DFT results

Compound  Symmetry  Case  Theory  Remark  E_vac − E_CBM [eV]  experiment
Sn2SSe3  Pm  sheet, 1 layer  rev-vdW-DF2  doubtful  5.6  -
GeBi2Te4  R-3m  sheet, 2 layers  DFT (LDA)  -  4.5  -
β-Ga2O3  C2/m  (100) surface, 12.1 Å film  HSE06@PBE  -  4.8  electron affinity 4 eV (single crystal, (100) face, photoemission spectroscopy)
GeSi5  I-4m2  (100) surface plane, 3.9 Å film, hydrogen-capped  DFT (LDA)  -  3.1  -
cubic scandium mononitride  -  (110) surface plane, 6.3 Å film  DFT (LDA)  -  2.9  -
β-AlGaO3  -  (100) surface plane, 6.0 Å film  DFT (r2SCAN)  -  3.5  -
Cd2MgTe3  P3m1  (11-20) surface plane, 7.0 Å film  hybrid DFT (HSE06)  -  3.4  -
zinc(II) oxide  -  (10-10) surface plane, 11.2 Å film  HSE06@PBE  -  4.8  electron affinity 4.6 eV (single crystal, (10-10) face, sputtered and annealed, extrapolated to time zero after annealing, ARUPS)
AuAlC2N4  C2/m  (010) surface, 7.9 Å film  hybrid DFT (HSE06)  -  2.8  -
zinc-blende SiGe  -  (110) surface plane, 5.9 Å film, hydrogen-capped  PW91+SOC  -  3.2  -
γ-gallium(II) selenide  R3m  sheet, 1 layer  DFT (LDA)  -  4.2  GaSe (phase not stated): electron affinity 3.35 eV
antifluorite potassium selenide  -  (111) surface plane, 12.9 Å film  DFT (LDA)  -  1.6  -
MoSeTe  Cm  sheet, 2 layers  r2SCAN+rVV10  doubtful  3.5  -
α-PbF2  Pnma  (010) surface, 5.8 Å film  HSE06@PBE  -  1.5  -
AlGa2In2P5  R3m  (11-20) surface plane, 6.0 Å film  DFT (r2SCAN)  -  4.8  -
GaInSe2  Pm  sheet, 2 layers  PBE+D3(BJ)  -  4.4  -
BN  F-43m  (110) surface, 3.8 Å film  DFT (PBE)  -  5.7  BN (cubic, F-43m): electron affinity -0.3 eV
Sn2GeSi  R3m  (11-20) surface plane, 4.3 Å film, hydrogen-capped  DFT (PBE)  -  3.3  -
Ga3Se2S  Cm  sheet, 1 layer  PBE+D3(BJ)  -  3.8  -
corundum-type indium(III) oxide  R-3c  (0001) surface plane, 4.9 Å film  PBEsol+D3(BJ)  -  4.6  In2O3 (Ia-3): electron affinity 4.5 eV
α-cristobalite silicon dioxide  P4_12_12  (001) surface plane, 8.8 Å film  DFT (PBE)  -  4.5  SiO2 (amorphous): electron affinity 0.9 eV (300 K, approximate)
Al6P3Sb2As  C2  (100) surface plane, 6.1 Å film  HSE06@PBE  -  4.7  -
Ga2TeSe  R3m  sheet, 2 layers  r2SCAN+D4  doubtful  3.7  -
germanium phosphide  -  sheet  DFT (LDA)  -  4.2  -
Si3GeSn2  Imm2  (100) surface plane, 6.2 Å film, hydrogen-capped  hybrid DFT (HSE06)  -  3.4  -
Pb3STe2  I4/mmm  (100) surface, 4.5 Å film  DFT (PBE)  -  3.6  -
mercuric telluride  P3_221  (10-10) surface plane, 6.9 Å film  HSE06@PBE  -  4.0  HgTe (F-43m): electron affinity 5.5 eV
zirconium(IV) sulfide  P6_3mc  sheet, 3 layers  HSE06@PBE  doubtful  4.9  -
B1 lithium chloride  -  (110) surface plane, 9.0 Å film  DFT (LDA)  -  1.8  -
SnSb2Te4  R-3m  sheet, 2 layers  rev-vdW-DF2  -  4.5  -
AlGa4P5  I-4m2  (100) surface plane, 3.9 Å film  DFT (PBE)  -  3.7  -
SnPt2Se6  C2/m  sheet, 2 layers  r2SCAN+rVV10  -  4.8  -